Computed values

Within DFT-PBE, a sheet of Al4In2Te3Se3 (remark: doubtful: it includes the strain energy of another functional's geometry) is found to have an E_mix (reference: In2TeSe and Al2TeSe sheets of the same type) of 3.953 meV/atom.
Within DFT-HSE06, the (110) surface plane of PbSnTe2 in #123 (12.7 Å film) is found to have an ionisation energy of 4.50 eV.
Within AM05+U, the (10-11) surface of anti-CdI2-type Ti2O in P-3m1 (11.4 Å film) is found to have an electronic DOS in a window of about ±0.2 eV centered on the Fermi energy of 0.530 states/eV per atom.
Experimentally, Mg2As2O7 (C2/m) has a = 6.567, b = 8.524, c = 4.739 Å (X-ray diffraction, on the paper's own axes) and a density of 3.982 g/cm³ (thortveitite type, directly measured density). thortveitite-type Mg2As2O7 in #12 was studied in DFT-PBEsol, where its unit-cell parameter a equals 6.474 Å, its cell length b equals 8.614 Å, its unit-cell parameter c equals 4.801 Å, its ρ equals 3.945 g/cm³, its mean nearest-neighbour distance equals 1.766 Å and its conventional unit-cell parameter β equals 102.5 degrees.
Within DFT (LDA), V_O⁰ (5-fold site) in CaIrO3 in #63 (30-atom cell) is found to have an electronic DOS in a window of about ±0.4 eV centered on the Fermi energy of 0.508 states/eV per atom.
Within PET-OMat-S (machine-learned potential), Se substituting for S (site 1 of 3) in Pb3Sn2S5 in C2/m (1 in 15) is found to have a substitution energy E_sub of 0.00 eV.
Within PBE+D3(BJ), ordered W0.5Mo0.5Se2 in #187 (under -1.2% of biaxial strain in the (0001) plane) is found to have a unit-cell parameter a of 3.240 Å and a unit-cell parameter c of 12.82 Å.
Experiment gives GaSe (phase not stated) an electron affinity of 3.35 eV. Within DFT (LDA), a sheet of GaSe in #12 (3 layers) is found to have an electron affinity of 4.28 eV.
Zn_Al (site 1 of 2) in GaAl2Sb3 in #156 (25% Zn) was studied in DFT-PBE, where its unit-cell parameter a equals 4.396 Å, its unit-cell parameter c equals 10.71 Å, its average distance from the dopant site to its 4 nearest neighbors equals 2.662 Å and its lattice volume change on a per-atom basis equals -0.955 %.
Within r2SCAN+rVV10, V_Th⁰ in ThNi2 in #227 (24-atom cell) is found to have an electronic DOS in a window of about ±0.4 eV centered on the Fermi energy of 0.703 states/eV per atom.
The (100) surface of Sc4InN5 in C2/m (9.2 Å film) was studied in DFT-PBEsol, where its E_surf equals 3.32 J m-2.
Within DFT-PBEsol, Au_Cu in SrCu2As2 in #139 (1 in 10) is found to have a substitution energy E_sub of 0.20 eV.